β-brass (CuZn) (Pm-3m), (110)-oriented surface, 6.3 Å film
functional: revPBE+D3(BJ)
density of states within about 0.2 eV of the Fermi level: 0.372 states/eV per atom

ZrTiInN (P-6m2), cadmium incorporated on the indium sublattice (next to 6 In and 6 Ti), 1 in 8
functional: DFT (r2SCAN)
density of states within about 0.4 eV of the Fermi level: 0.447 states/eV per atom

CrAlB3 (Cm)
functional: PET-OMat-S (machine-learned potential)
shear modulus (Hill average): 142.3 GPa
Young's modulus (Hill average): 348.9 GPa
Poisson's ratio (Hill average): 0.226
longitudinal speed of sound in a polycrystal: 9.956 km/s
transverse speed of sound in a polycrystal: 5.923 km/s
elastic Debye temperature: 934.3 K

Nb4CNS2 (P-3m1), (11-20) surface, 6.6 Å film
functional: DFT (PBE)
surface energy: 1.5 J/m2

chromium monoboride (Cmcm), (001)-oriented surface, 5.8 Å film
functional: DFT-LDA
remark: doubtful
work function: 4.9 eV
experiment: CrB (Cmcm): work function = 3.03 eV (298 K)

1T-HfSe2 (P-3m1), sheet, 4 layers
functional: DFT (r2SCAN)
calculated smallest direct gap: 1.716 eV
experiment: bulk HfSe2 (1T, P-3m1): smallest direct gap = 2.02 eV (reflectivity)

Pt3Se4Te2 (P3m1), ultrathin sheet, 2 layers
functional: DFT (r2SCAN)
density of states within about 0.2 eV of the Fermi level: 0.257 states/eV per atom

SiGe3 (P3m1), (11-20) surface, 4.0 Å film, hydrogen-capped
functional: DFT (PBEsol)
surface energy relative to the bulk and H2 molecules: 0.181 J/m²

SrMgHfTiO6 (Pmm2)
functional: SevenNet-l3i5 (machine-learned potential)
remark: doubtful: the cell and its end members may not have kept one structure
energy of mixing from Sr2HfTiO6 and Mg2HfTiO6 in the P4mm structure: -3.876 meV/atom

Ca3Au (Pnma), (010) surface, 4.9 Å film
functional: DFT (r2SCAN)
work function: 2.5 eV

HfSSe (R3m), bromine incorporated on the selenium sublattice (site 2 of 2), 1 in 8
functional: DFT (PBEsol)
remark: doubtful: it includes the strain energy of another functional's geometry
substitution energy: -0.5 eV

SnZnSe2 (R3m), neutral tin vacancy, 28-atom cell, from the pure elements
functional: PET-MAD-S 1.6+D3(BJ) (machine-learned potential)
defect formation energy: 1.7 eV